DFT results

formula & space group & case & theory & remark & result & experiment \\
\hline
iron diantimonide (FeSb₂) & Pnnm & (001) surface, d_slab = 6.2 Å & LDA & doubtful & surface formation energy 1.42 J/m^2 & - \\
GaAl₃As₂Sb₂ & Pm & - & PBEsol & - & ΔEf -0.23 eV atom⁻¹ & - \\
CeNi₂GaAs & I4mm & - & MACE-MPA-0 (machine-learned potential) & without LO-TO splitting & maximum zone-center phonon frequency (no LO-TO splitting) 218 cm^-1 & - \\
Cd₆Zn₄S₆Te₃Se & P1 & - & PET-OMAD-S (machine-learned potential) & - & volume 25.1 Å^3/atom & - \\
vanadyl arsenate (VAsO₅) & Pmn2₁ & - & PBE+D3(BJ) & - & calculated widest band gap in the vicinity of the Fermi level 1.625 eV; calculated E_gap (HOMO-LUMO) 1.625 eV & - \\
HfZrSe₂Te₂ & P2/m & iodine substitutional on tellurium, 1/8 substitution & r²SCAN+D3(BJ) & - & a 6.619 Å; b 3.871 Å; unit-cell parameter c 6.674 Å; average bond length at the dopant site (3 nearest neighbors) 3.007 Å; ΔV_atom/V_atom 0.258 % & - \\
Ti₃MoN₂(100) slab & Imm2 & d_slab = 6.2 Å & LDA & - & density of states within about 0.2 eV of the Fermi energy 0.771 states/eV per atom & - \\
ordered W₀.₅Mo₀.₅O₃ & Pm & - & PBE0@PBE & - & calculated electronic band gap 3.64 eV & - \\
Y₄SeSTe₄ & Imm2 & - & MACE-MPA-0 (machine-learned potential) & - & volume 35.8 Å^3/atom & - \\
CuCrS2 & R3m & (11-20) surface, 7.0 Å film & PBE & - & net magnetic moment μ 0.75 μB/atom & - \\
B4PN3 & P-43m & - & PBEsol & - & average high-frequency dielectric constant 6.153 & - \\
10H-lead iodide & P3m1 & - & PET-OMat-S+D3(BJ) (machine-learned potential) & - & volume 41.8 Å^3/atom & PbI2 (R-3m): volume 41.84 Å³/atom (diffraction) \\
MgAl₂Si₂ & - & (112̄0)-oriented film, slab thickness of about 8 Å, indexed in the ordered cell, Al atoms nearest the surface replaced with Tl & PBEsol & - & calculated electronic band gap 0.00 eV & - \\
GeSn₃Si₂N₈ & Pm & - & r2SCAN & doubtful: it includes the strain energy of another functional's geometry & E_mix (ref. GeSi₅N₈ and GeSn₅N₈, both Pm) 71.92 meV per atom & - \\
wurtzite silicon carbide(101̄0) slab & - & hydrogen-terminated film, 5.3 Å thick & LDA & - & ionization potential (IP) 5.24 eV & - \\
CuGaSSe & I2₁2₁2₁ & neutral native selenium interstitial, 32-atom cell, chemical potentials of the pure elements & MACE-MPA-0 (machine-learned potential) & - & E_form 2.41 eV & - \\
Ga₂AlAs₃ & Cm & selenium substitutional on arsenic (next to 1 Al and 3 Ga), 1-in-15 doping, with -1% equibiaxial strain parallel to (001) & PET-OMat-S+D3(BJ) (machine-learned potential) & - & substitution energy E_sub -0.18 eV & - \\
rock-salt scandium monosulfide(110) slab & Fm3̄m & d_slab = 7.3 Å & PBEsol & - & density of states within about 0.2 eV of the Fermi energy 0.549 states/eV per atom & - \\
Co₂NiCu & I4/mmm & - & SevenNet-l3i5 (machine-learned potential) & - & ΔEf 0.05 eV atom⁻¹ & - \\
MoSiC₂ & P3m1 & neutral vacant silicon site (site 1 of 2), calculated in a cell of 32 atoms & r2SCAN & - & average outward displacement of the defect's nearest neighbors 0.197 Å; largest host-atom relaxation distance 0.235 Å & - \\
sodium hydride (NaH) & I4/mmm & strontium substitutional on sodium, 1-in-16 doping, with +1% equibiaxial strain parallel to (001) & HSE06 & doubtful & net spin magnetisation per cell 0.250 μB; maximum local spin moment 0.036 μB & - \\
GeSi7 & P-43m & neutral Si vacancy (next to 1 Ge and 3 Si), 32-atom cell & PBEsol & doubtful: the moment doesn't fit the electron count, so bands are partly filled on this k-mesh & net spin magnetisation per cell 0.511 μB; maximum local spin moment 0.041 μB & - \\
BeCoNiGe(110) slab & F4̄3m & d_slab = 5.8 Å & PBEsol & - & density of states within about 0.2 eV of the Fermi energy 0.531 states/eV per atom; maximum local spin moment 0.000 μB & - \\
CoCu(112̄0) slab & P6̄m2 & d_slab = 8.7 Å & r2SCAN & - & net magnetic moment μ 0.93 μB/atom & - \\
B32 LiZn(111) slab & - & d_slab = 7.0 Å & LDA & doubtful & density of states within about 0.2 eV of the Fermi energy 0.352 states/eV per atom & - \\
Si₃H & P3̄m1 & - & LDA & - & volume 17.4 Å^3/atom & - \\
NiAs-type platinum monobismuthide & - & - & LDA & - & density of states within about 0.2 eV of the Fermi energy 0.447 states/eV per atom & - \\
BiSbSe₂Te & R3m & isolated sheet, 2L & PBE+D3(BJ) & - & ionization potential (IP) 5.30 eV & - \\
rutile MgF2 & P42/mnm & H substituting for F, 1 in 16 & r2SCAN & - & substitution energy E_sub 5.44 eV & - \\
In2SbAs & Cm & (010) surface, 6.7 Å film & LDA & - & ionization potential (IP) 4.83 eV & - \\
SnCu & - & (101̄0)-oriented film, approximately 7 Å thick, with Bi on the outermost Sn sites & AM05 & doubtful & density of states within about 0.2 eV of the Fermi energy 0.282 states/eV per atom & - \\
15R-ZnS & R3m & (11-20) surface, 3.8 Å film & LDA & - & EA 3.31 eV & ZnS (phase not stated): electron affinity 3.9 eV (300 K) \\